Computed values

monoclinic CuZr2 (space group C2/m, monoclinic) was studied in EAM (force field) (remark: without LO-TO splitting), where its top zone-centre optical mode equals 204 1/cm.

Within PET-OMAD-S (machine-learned potential), orthorhombic AlBN2 (space group Pmn2_1, orthorhombic) (remark: without LO-TO splitting) is found to have a top zone-centre optical mode of 1012 1/cm.

Within hybrid DFT (HSE06), orthorhombic IrPt2Cu (space group Pmmm, orthorhombic) (remark: without LO-TO splitting) is found to have a top zone-centre optical mode of 204 1/cm.

Within MACE-MPA-0 (machine-learned potential), orthorhombic TaMoCN (space group Pmn2_1, orthorhombic) (remark: without LO-TO splitting) is found to have a top zone-centre optical mode of 611 1/cm.

orthorhombic Ga2Al2N3P (space group Cmm2, orthorhombic) ((001) in-plane biaxial strain of +1.5%, no out-of-plane cell relaxation) was studied in DFT (PBEsol) (remark: without LO-TO splitting), where its top zone-centre optical mode equals 574 1/cm.

β-Ga2Se3 (space group Cc, monoclinic) ((010) biaxial strain, ε = +4.5%) was studied in DFT (PBEsol) (remark: without LO-TO splitting), where its top zone-centre optical mode equals 269 1/cm.

Within DFT (PBEsol), In2SbAs (space group P-4m2) (remark: without LO-TO splitting) is found to have a top zone-centre optical mode of 197 1/cm.

Within rVV10, monoclinic TiPtS2Se2 (space group C2/m, monoclinic) (remark: without LO-TO splitting) is found to have a top zone-centre optical mode of 309 1/cm.

In the lab, BiNbO4 (Pnna) shows a highest zone-centre phonon of 894 cm⁻¹ (powder, Raman scattering at room temperature). orthorhombic BiNbO4 (space group Cmc2_1, orthorhombic) was studied in DFT (r2SCAN) (remark: without LO-TO splitting), where its top zone-centre optical mode equals 877 1/cm.

Experiment gives unstrained BN (hexagonal, AA' stacking, P63/mmc) a highest zone-centre phonon of 1367 cm⁻¹ (infrared spectroscopy). Within rev-vdW-DF2, hexagonal BN ([0001], [1-100] shear strain component = +1.5%) (remark: doubtful: the differences between the cells may be largely numerical noise or rounding; without LO-TO splitting) is found to have a top zone-centre optical mode of 1352 1/cm.

Within DFT (PBEsol), LiRh2In (space group Fm-3m) (remark: without LO-TO splitting) is found to have a top zone-centre optical mode of 388 1/cm.

YAgS2 (space group P2/m) was studied in DFT (PBEsol) (remark: without LO-TO splitting), where its top zone-centre optical mode equals 316 1/cm.